Computed values

Au2CuSn [Fm-3m], at p = 4 GPa
functional: LAK
V/N: 18.3 Å^3/atom

Hf6SnBi2 [P-62m]
functional: mBEEF
V/N: 22.1 Å^3/atom

BaSrAgBi [F-43m]
functional: LDA
V/N: 31.9 Å^3/atom

Na4Cu2PSb [Amm2]
functional: PBEsol
V/N: 21.7 Å^3/atom

C10H8Br2Cl2N2Pd [P-1], at 0.5 GPa
functional: HSE06+D3(BJ)
V/N: 13.2 Å^3/atom
measured: C10H8Br2Cl2N2Pd (P-1) at ambient pressure: volume 14.00 Å³/atom (150 K, diffraction)

U4B3C5 [Pmm2], uniaxial [100] strain of +2.4%
functional: r²SCAN
V/N: 11.7 Å^3/atom

Pb3SnZn2Te6 [P3m1]
functional: PBEsol
V/N: 29.2 Å^3/atom

KAgPbSe2 [P2/c]
functional: r²SCAN
V/N: 32.8 Å^3/atom

GeCl3F3Si [C2/m], at p = 3 GPa
functional: PET-MAD-S 1.6+D3(BJ) (machine-learned potential)
V/N: 19.4 Å^3/atom

Cs3FeS4 [I4/mmm]
functional: PBEsol
remark: not the ground state
V/N: 34.0 Å^3/atom

Hf2PtSe3Te3 [Cm], uniaxial [100] strain of +0.8%
functional: r2SCAN+D3(BJ)
V/N: 26.9 Å^3/atom

SrMg5 [P6/mmm]
functional: r²SCAN
V/N: 27.9 Å^3/atom

Ge2Si3C7 [Amm2]
functional: optPBE-vdW
V/N: 14.2 Å^3/atom

PdCo2Sn4 [C2/m], +0.8% equibiaxial strain in (100)
functional: MACE-MPA-0 (machine-learned potential)
V/N: 19.1 Å^3/atom

Ti5WCo4 [P4/mmm], at p = 4 GPa
functional: r²SCAN
V/N: 13.2 Å^3/atom

MnPdNi6 [P-6m2]
functional: PBEsol
V/N: 11.2 Å^3/atom

Hf3Fe [Cmcm], +3% equibiaxial strain in (001)
functional: CHGNet 0.3.0 (machine-learned potential)
remark: doubtful: it relaxed to a cell whose proportions differ from the given one's by over 8%
V/N: 19.5 Å^3/atom

W2Co [Cmcm]
functional: PBEsol
V/N: 13.9 Å^3/atom

Sb2S2Se [Immm]
functional: r²SCAN
V/N: 27.1 Å^3/atom

Pb3GeS3Se [R3m]
functional: r²SCAN
V/N: 25.6 Å^3/atom

Y3IrAl3SnGe [P-6], uniaxial [11-20] strain of -0.75%
functional: r²SCAN
V/N: 20.7 Å^3/atom

rubidium lead trichloride (RbPbCl3) [R-3], +1.6% equibiaxial strain in (11-20)
functional: r²SCAN
V/N: 36.8 Å^3/atom

ReRuIr4 [P2/m]
functional: PET-OMat-S (machine-learned potential)
V/N: 14.5 Å^3/atom

Pt2NiCo3 [C2/m]
functional: HSE06
V/N: 13.3 Å^3/atom

Hf2WS2Se4 [P3m1], uniaxial [1-100] strain of +2.4%
functional: r2SCAN+rVV10
V/N: 23.6 Å^3/atom

ScV2 [P6/mmm], +1% equibiaxial strain in (0001)
functional: HSE06
V/N: 16.4 Å^3/atom

hexagonal tantalum heminitride [P-31m]
functional: r²SCAN
V/N: 13.3 Å^3/atom

Sc4PtNi2Al [R-3m], -1% equibiaxial strain in (0001)
functional: HSE12s
V/N: 17.2 Å^3/atom

Ti2ZnGa [P4/mmm], +3.6% equibiaxial strain in (001)
functional: r²SCAN
V/N: 15.7 Å^3/atom

Ta5WMn4 [P4/mmm], at 12 GPa
functional: PBEsol
V/N: 13.9 Å^3/atom

Sr2NF [Fd-3m]
functional: HSE06
V/N: 19.0 Å^3/atom

Mo2TaNbAs6 [Cm]
functional: HISS
V/N: 17.8 Å^3/atom